First-principles data

According to SCAN+rVV10, monoclinic CaSe$_{2}$ (space group C2/m) has a formation energy from the elements of -1.36 eV atom⁻¹.
According to GGA-PBEsol, monoclinic Ga$_{2}$SbTe$_{2}$Se$_{2}$ (space group Cm) (remark: doubtful: the cell and its end members may not have kept one structure) has an E$_{mix}$ (ref. Ga$_{2}$SbSe$_{4}$ and Ga$_{2}$SbTe$_{4}$, both I4/m) of 9.820 meV atom⁻¹.
According to r²SCAN+rVV10, monoclinic bismuth thiochloride (BiSCl) (space group P2$_{1}$/m) has a calculated E$_{g}$ of 1.70 eV. As measured, BiSCl (Pnma) has a band gap of 1.89 eV (experimental value quoted from Springer Materials).
According to vdW-DF, triclinic Ba$_{2}$Te$_{2}$SeS (space group P1) (+2.4% biaxial strain in the (001) plane, other dimensions held) has an energy difference ΔE with respect to the unstrained lattice of 8.621 meV atom⁻¹ and an average of the two in-plane principal stresses (tension taken as positive) of 1.370 GPa.
At the r²SCAN level, cubic SrZn$_{2}$In (space group F$\bar{4}$3m) (on the lattice of SrMg2In) shows a mean distance to the closest neighbouring atom of 3.280 Å and a mean Zn-site bond distance (CN = 8) of 3.280 Å.
According to HSE, Pt4AgTiCu4 (space group Pmmm) (at 5 GPa) has a volume per atom of 13.8 Å³ per atom.
At the r²SCAN+SOC level, Ba2CrSbO6 (space group Fm-3m) shows a largest single-site spin moment (m$_{max}$) of 2.799 μ_B and a largest absolute orbital contribution to an atom's magnetic moment of 0.034 μ_B.
According to r²SCAN-L, hexagonal SrCuP (space group P6$_{3}$/mmc) has a volume per atom of 20.7 Å³ per atom.